Task: estimate the SCAN+rVV10 result for HgRuZr2 (space group No. 123).
Answer: electronic density of states near the Fermi level (within about 0.2 eV) 0.576 states/eV per atom and ⟨v_F⟩ 3.784 10⁵ m/s

Q: What does DFT (PBEsol) give for CsNaTe (space group No. 187)?
A: The elastic stiffness c13 is 5.40 GPa, the elastic stiffness c33 is 20.03 GPa, the elastic stiffness c44 is 5.87 GPa, the Hill-averaged Poisson ratio is 0.277, the longitudinal wave velocity of the polycrystalline aggregate is 2.571 km/s and the shear sound speed (polycrystalline) is 1.429 km/s.

Q: What does DFT (PBEsol) give for Sr5In (space group R32) (remark: doubtful: the cell is unstable against strain in DFT)?
A: The elastic stiffness c11 is -4.23 GPa, the elastic stiffness c12 is 39.86 GPa, the elastic stiffness c13 is 5.69 GPa, the elastic stiffness c33 is 31.65 GPa and the elastic stiffness c44 is -15.96 GPa.

Task: estimate the DFT-LDA result for CuNbRh2 (space group No. 123).
Answer: average volume per atom 14 Å^3/atom

Task: estimate the DFT (PBEsol) result for K2Zn2AsSb (space group P-6m2).
Answer: elastic stiffness c44 13.00 GPa, Hill-averaged Poisson ratio 0.231, longitudinal wave velocity of the polycrystalline aggregate 3.784 km/s, shear sound speed (polycrystalline) 2.237 km/s and Debye temperature Θ_D from the average sound velocity 241.9 K

Task: estimate the DFT (PBEsol) result for Al3CaOs2 (space group No. 123).
Answer: average volume per atom 16 Å^3/atom

Task: estimate the DFT (r2SCAN) result for Ga5N4Sb (space group No. 119).
Answer: heat of formation -0.3 eV per atom

Task: estimate the DFT (r2SCAN) result for Mg3Se4Sn (space group No. 65) (remark: without LO-TO splitting).
Answer: ω_max(Γ) 279 cm-1

Q: What does MACE-MPA-0 (machine-learned potential) give for Cu2NiTa (space group No. 99) (remark: doubtful: it relaxed to a cell whose proportions differ from the given one's by over 8%)?
A: The average volume per atom is 13 Å^3/atom.

Task: estimate the DFT (r2SCAN) result for Ba2LuO6P (space group No. 225) (+1.6% (001) biaxial strain, out-of-plane dimension fixed).
Answer: min. optical phonon freq. at Γ (imag. as negative) 131.8 cm-1, ε_∞ (isotropic average) 4.155, zero-frequency electronic refractive index (directional average) 2.038 and signed birefringence (n_ε − n_ω) -0.002

Q: What does hybrid DFT (HSE06) give for ordered K1.5Rb0.5S (space group No. 115) (at a pressure of 0.5 GPa)?
A: The calculated energy band gap is 3.2 eV.

Task: estimate the DFT (PBEsol) result for Ga2AsTe (space group R-3m) (remark: without LO-TO splitting).
Answer: ω_max(Γ) 174 cm-1

Task: estimate the DFT (PBEsol) result for Ta2HfNbC2 (space group P-1).
Answer: bulk modulus B_0 225 GPa

Q: What does DFT (r2SCAN) give for Br6InK2Tl3 (space group No. 5)?
A: The heat of formation is -1.4 eV per atom.

Task: estimate the DFT (PBEsol) result for Mo3Nb2 (space group No. 166).
Answer: average volume per atom 16 Å^3/atom

Q: What does DFT (r2SCAN) give for InNbO4 (space group No. 12)?
A: The min. optical phonon freq. at Γ (imag. as negative) is 79.08 cm-1, the ε_∞ (isotropic average) is 4.162 and the zero-frequency electronic refractive index (directional average) is 2.040.

Task: estimate the r2SCAN+rVV10 result for Br4MnRb2 (space group No. 139) (remark: not the ground state).
Answer: maximum local spin moment 4.625 μB

Task: estimate the SG4 result for Mg4Pt2InAl (space group P-6m2).
Answer: electronic density of states near the Fermi level (within about 0.2 eV) 0.315 states/eV per atom

Task: estimate the SevenNet-l3i5 (machine-learned potential) result for C2N3Ta2Ti3 (space group No. 156).
Answer: polycrystalline shear modulus in the Voigt-Reuss-Hill approximation 114.8 GPa, Hill Young's modulus E_H 300.6 GPa, elastic stiffness c11 428.6 GPa, elastic stiffness c12 191.2 GPa, elastic stiffness c13 115.0 GPa and elastic stiffness c33 681.9 GPa

Task: estimate the hybrid DFT (HSE06) result for AgCuNb3 (space group No. 107).
Answer: average volume per atom 17 Å^3/atom

Q: What does DFT-LDA give for AlAs2Ga2N (space group No. 44) (remark: without LO-TO splitting)?
A: The ω_max(Γ) is 485 cm-1.

Task: estimate the r2SCAN+D3(BJ) result for ordered InSe0.75S0.25 (space group No. 160) (under uniaxial strain of +1% in the [11-20] direction).
Answer: average volume per atom 29 Å^3/atom

Task: estimate the r2SCAN+rVV10 result for FeAlGa (space group Fdd2).
Answer: heat of formation -0.1 eV per atom

Q: What does DFT (r2SCAN) give for IrTa (space group No. 123)?
A: The average volume per atom is 16 Å^3/atom.
In the lab, IrTa (Pmma) shows a volume of 15.47 Å³/atom (diffraction).

Task: estimate the rMS-RPBEl result for RuPt4 (space group R-3m).
Answer: heat of formation 0.0 eV per atom

Q: What does DFT (r2SCAN) give for As2W (space group No. 12) (under uniaxial strain of +2% in the [010] direction)?
A: The min. optical phonon freq. at Γ (imag. as negative) is 121.8 cm-1.

Q: What does HSE06+BSE give for BeCN2 (space group No. 119) (+4.5% biaxial strain parallel to (001))?
A: The binding energy of the lowest Q = 0 exciton is 1.007 eV and the refractive index at 589 nm including excitonic effects is 1.982.

Q: What does DFT-LDA give for In2O6SnSr (space group No. 146)?
A: The heat of formation is -2.2 eV per atom.

Q: What does DFT (PBEsol) give for O5Sb2 (space group No. 43) (-1% biaxial strain parallel to (001)) (remark: without LO-TO splitting)?
A: The ω_max(Γ) is 834 cm-1.

Q: What does DFT (r2SCAN) give for θ-MnN (space group No. 139) (+1.6% biaxial strain parallel to (001))?
A: The out-of-plane strain normal to (001) is -0.777 %.

Task: estimate the optB88-vdW result for AlCo2Ge5Ni4 (space group No. 139).
Answer: net magnetic moment μ 0.1 μ_B/atom

Task: estimate the hybrid DFT (HSE06) result for In2Ga2AlAs5 (space group Imm2).
Answer: calculated minimum direct band gap 1.023 eV